Computed values

Compound, Symmetry, Case, Theory, Result, expt.
Mo1 S2 Se2 W1, Pm, -, PBE0@PBE, "calculated direct gap Eg,dir 2.418 eV", "Mo1 S2 Se2 W1 (alloy, P63/mmc): optical gap = 1.74 eV (nanostructure, UV-Vis absorbance)"
Al1 B2 Ga1 N4, Cm, -3% biaxial strain in the (100) plane, MACE-MPA-0 (machine-learned potential), volume per atom 8.0 Å³ per atom, -
C1 Si5 Sn6, P3m1, -, DFT (LDA), volume per atom 24.7 Å³ per atom, -
Sn2SSe, P4/mmm, -, DFT-PBEsol, lowest optical phonon frequency at Γ (imaginary shown as negative) -45.61 cm-1, -